Crystal	Space group	System	Method	Remark	Result	measured
trigonal RuCoNi (11-20) surface	P3m1	6.5 Å thick film	DFT-PBE	-	work function 4.49 eV	-
triclinic K2AgAuO4	P-1	-	DFT-PBE	-	formation energy -0.75 eV per atom	-
trigonal Li2F	P-3m1	O dopant on a F site, on 1 of 9 sublattice sites	DFT-PBE	-	substitution energy -0.02 eV	-
fcc copper	-	-	DFT-PBE	-	volume 12.0 Å³ per atom	volume 11.49 Å³/atom (180 K, diffraction)
cubic trisodium oxybromide (Na3OBr)	Pm-3m	Te dopant on a Br site, on 1 of 8 sublattice sites	DFT-PBE	-	substitution energy 2.35 eV	-
rhombohedral Cd2Zn3S3Se2	R3m	-	PET-OMat-S (machine-learned potential)	-	formation energy -0.69 eV per atom	-
trigonal TaWMo3P5	P3m1	neutral missing Mo atom (site 1 of 3), 30 atoms/cell	DFT-PBE	-	density of states within about 0.4 eV of the Fermi level 0.364 states/eV per atom	-
monoclinic In4AlPAs4	Cm	neutral Al on the In site (site 2 of 4), 30 atoms/cell	DFT-r2SCAN	-	mean outward shift of the defect site's first shell of neighbours -0.146 Å; largest shift of a host atom 0.148 Å	-
hexagonal close-packed ruthenium (0001) surface	-	10.6 Å thick film	DFT-PBEsol	-	surface energy 3.08 J/m²	-
L12 NbRu3	Pm-3m	(111) surface, 9.0 Å film	DFT-PBEsol	doubtful: it includes the strain energy of another functional's geometry	surface energy 2.54 J/m²	-
hexagonal MoSSe	P-6m2	neutral missing Mo atom (next to 6 Se), 24-atom cell, chemical potentials of the pure elements	DFT (LDA)	doubtful: it includes the strain energy of another functional's geometry	formation energy 5.30 eV	-
MgCdZnTe3	P63mc	(10-10) surface, 3.9 Å film	DFT-PBEsol	-	computed band gap 2.02 eV	-
chalcopyrite cadmium silicon arsenide	-	-	DFT-r2SCAN	-	lattice constant a 5.920 Å; lattice constant c 10.94 Å; density 5.029 g/cm³; mean distance to the nearest neighbour 2.437 Å; mean distance from Cd to its 4 nearest neighbours 2.650 Å	a = 5.883 Å (chalcopyrite, 298 K), density 5.12 g/cm³ (chalcopyrite, from lattice constants)
Co3Cu2	Immm	-	vdW-DF-cx	-	magnetic moment 0.95 μB per atom	-
orthorhombic WSiGe	Pmmn	-	PET-OMat-S (machine-learned potential)	-	formation energy -0.11 eV per atom	-
monoclinic SiGe3O8	C2	Cl dopant on an O site (site 2 of 4), dopant: Cl, 6.25%	DFT-PBE	-	net spin moment of the cell 1 μB; largest spin moment on one atom 0.640 μB	-